Calculated properties

Formula, Space group, measured, Method, Remark, V/N [Å³ per atom]
hexagonal La6InPbGe, P-6, -, r²SCAN+SOC, -, 32.7
cubic FrCsTeCl6, F-43m, -, GGA-PBEsol, -, 32.0
tetragonal Au4Ag5, I4/mmm, -, GGA-PBEsol, -, 16.8
Al3InAsSb3, Cm, -, GGA-PBEsol, -, 28.8
orthorhombic Ag2GeSTe2, Cmc2_1, -, r²SCAN, -, 28.0
tetragonal Ru2Co3Al5, P4/mmm, -, r²SCAN, -, 12.1
monoclinic HfZrO, P2/m, -, HSE, -, 15.5
Ba3SrTaNbO9, P3m1, -, r²SCAN+rVV10, -, 15.4
orthorhombic CoB, Pnma, volume 7.86 Å³/atom (diffraction), GGA-PBEsol, -, 7.5
monoclinic Au6In3Sb2, P2_1/c, -, r²SCAN+D3(BJ)-ATM, -, 21.8
BaZnSeS, P2/m, -, GGA-PBEsol, -, 32.1
CoNi2Pt2, C2, -, GGA-PBEsol, -, 12.4
tetragonal Sc4TiIr5, P4/mmm, -, SevenNet-l3i5 (machine-learned potential), -, 16.6
tetragonal Cu2Ag4ZnO8, I4/mmm, -, GAM, -, 15.6
monoclinic Sr2LaTaO6, C2/m, -, WC, -, 15.0
tetragonal ZnSnBi2, I-42d, -, GGA-PBEsol, -, 34.1
YbAu3, Pmmn, volume 18.70 Å³/atom (diffraction), GGA-PBEsol, -, 18.9
monoclinic AgPtAu2Al4, P2_1, -, GGA-PBEsol, doubtful: it relaxed to a cell whose proportions differ from the given one's by over 8%, 16.6
monoclinic TaMo2S3Se3, Cm, -, r²SCAN+D3(BJ), -, 19.6
rhombohedral MnZnCr3AlSe8, R3m, -, MACE-MPA-0 (machine-learned potential), -, 21.5
orthorhombic ordered Ni4Zn1.5Hg1.5Ge, Amm2, -, PET-OMat-S (machine-learned potential), -, 13.7
triclinic ordered Cd0.375Hg0.625O, P1, -, r²SCAN+D3(BJ), -, 14.6
tetragonal GeScGaTe4, I-4, -, B3PW91, -, 36.0
monoclinic ordered Mg0.6Hg0.4Se0.1S0.1Te0.8, Pm, -, GGA-PBEsol, -, 32.0